Calculations on Hf2TaBa3O9 (#123) with SevenNet-0 (machine-learned potential) yield a modulus of rigidity (Hill average) of 85.00 GPa, a Young's modulus E in the Hill approximation of 216.8 GPa, a second-order elastic constant C11 of 296.2 GPa, a second-order elastic constant C12 of 91.94 GPa, a second-order elastic constant C13 of 93.28 GPa and a second-order elastic constant C33 of 296.7 GPa.
Calculations on AlSi2TaO8 (#119) with PBE yield a conduction-band effective mass of 1.31 m_0.
With PBE+D3(BJ), we obtain for Ga4Te3S (#156) ((0001) in-plane biaxial strain of -3%) (remark: without LO-TO splitting) a highest Γ-point phonon frequency of 301 1/cm.
With PET-MAD-S 1.6 (machine-learned potential), we obtain for Pb3CGe2 (#8) a frequency of the lowest Γ-point optical mode (negative values denote imaginary frequencies) of 25.96 1/cm.
Calculations on HfSiO4 (P2) with r2SCAN yield a formation energy per atom of -3.2 eV per atom. As measured, HfSiO4 (I41/amd) has a formation enthalpy of -2050 kJ/mol (powder, 298 K, drop solution calorimetry).
Calculations on MoWN2 (#26) ((100) in-plane biaxial strain of -1.5%) with PBEsol yield a DOS within ~0.2 eV of E_F of 0.372 states/eV per atom, a strain energy of 11.08 meV/atom and a ⟨σ_∥⟩ (tension positive) of -12.28 GPa.
With r2SCAN+D3(BJ), we obtain for Pt3TiSe8 (#12) ((100) in-plane biaxial strain of -2.4%) a volume per atom of 22 Å³ per atom.
Calculations on ScAlN2 (I41/amd) (+1.6% biaxial strain in the (001) plane, other dimensions held) with GLLB-SC yield a calculated E_gap of 2.7 eV.
With WC, we obtain for NiCo7Fe8 (#123) a DOS within ~0.4 eV of E_F of 0.813 states/eV per atom, a spin polarization around the Fermi energy of -59.13 % and a largest single-site spin moment (m_max) of 2.839 μB.
With PBE+D3(BJ), we obtain for AgIn2Sr (#123) (remark: doubtful: it includes the strain energy of another functional's geometry) a formation energy per atom of -0.2 eV per atom.
With r2SCAN, we obtain for CuRh (#187) a total magnetic moment per atom of 0.4 μB per atom.
With GW (G₀W₀@PBE), we obtain for AlGa3P2As2 (#25) a calculated E_gap of 1.8 eV.
Calculations on monoclinic YLiO2 (#14) ((001) in-plane biaxial strain of +1.2%) with PBE yield a calculated E_gap of 4.1 eV.
With GW (G₀W₀@LDA), we obtain for BeLiP (#129) (+1.5% (001) biaxial strain, out-of-plane dimension fixed) a calculated direct gap E_g,dir of 2.439 eV.
Calculations on L11 PtCu (R-3m) with PBE (remark: doubtful) yield a DOS within ~0.2 eV of E_F of 0.464 states/eV per atom.
With PET-OMat-S (machine-learned potential), we obtain for W2LaNaO8 (#82) (uniaxial [001] strain of +3%) a strain energy of 2.970 meV/atom and a uniaxial stress (tension positive) of 2.184 GPa.
Calculations on hexagonal Gd2O3 with r2SCAN (remark: doubtful: it includes the strain energy of another functional's geometry) yield a formation energy per atom of -3.7 eV per atom. Experimentally, Gd2O3 (Ia-3) has a formation enthalpy of -1819.6 kJ/mol (298.15 K).
With RPBE, we obtain for GaScO3 (#161) a calculated direct gap E_g,dir of 3.754 eV.
Calculations on SnGe2SiO8 (#5) ((100) in-plane biaxial strain of -1.5%) with HSE06@PBE yield a calculated direct gap E_g,dir of 4.741 eV.
With r2SCAN, we obtain for BiNbTe4 (Imma) a distance from Te to its farthest first-shell neighbor of 3.385 Å.
Calculations on TaLaO4 (#36) with PBE (remark: doubtful) yield a conduction-band effective mass of 2.07 m_0.
Calculations on HfRuNiSi2 (I-4m2) with PBEsol yield a formation energy per atom of -0.8 eV per atom.
With PBEsol, we obtain for sillimanite (Al2SiO5) ((100) in-plane biaxial strain of -0.8%) a direction-averaged hole mass m_h (harmonic mean) of 2.482 m_0, a strain energy of 1.420 meV/atom and a ⟨σ_∥⟩ (tension positive) of -2.528 GPa.
With PET-OMAD-S (machine-learned potential), we obtain for Ti8C5 (#166) (uniaxial [0001] strain of -0.75%) a strain energy of 0.570 meV/atom and a uniaxial stress (tension positive) of -1.609 GPa.
Calculations on HfWSi2O8 (C2/m) with PBE yield a calculated E_gap of 0.0 eV.
Calculations on AlCuTe2 (#156) (pressure: 6 GPa) with PBEsol yield a frequency of the lowest Γ-point optical mode (negative values denote imaginary frequencies) of 18.46 1/cm.
With r2SCAN, we obtain for hessite (Ag2Te) ((010) in-plane biaxial strain of +0.8%) a unit-cell edge length a of 8.059 Å, a lattice constant b of 4.459 Å, a c lattice constant of 9.125 Å, a ρ of 8.189 g cm⁻³, a ⟨d_NN⟩ of 2.882 Å and a smallest first-neighbour distance of tellurium of 2.886 Å. In the lab, Ag2Te (monoclinic beta phase, P21/c) shows a = 8.162, b = 4.467, c = 8.973 Å (P21/c setting, on the paper's own axes). In the lab, unstrained Ag2Te (hessite, monoclinic, P21/c) shows a density of 8.4 g/cm³ (specific gravity of mineral).
Calculations on CSi3O8 (#156) with r2SCAN+rVV10 yield a formation energy per atom of -2.4 eV per atom.
With PET-OMat-S (machine-learned potential), we obtain for Al2Ga3As3Sb2 (#160) a formation energy per atom of -0.3 eV per atom.
Calculations on SnFeBa2O6 (#225) with PET-OMat-S (machine-learned potential) yield a θ_D from elastic constants of 425.8 K.
Calculations on CoZn4MgO6 (#156) with r2SCAN (remark: not the ground state; doubtful: it includes the strain energy of another functional's geometry) yield a formation energy per atom of -1.7 eV per atom.
With PBEsol, we obtain for Cu4Mn4PAs3 (Amm2) (-2% biaxial strain in the (001) plane) (remark: not the ground state) a c lattice constant of 12.84 Å, a ρ of 7.974 g cm⁻³ and a ⟨d_NN⟩ of 2.354 Å.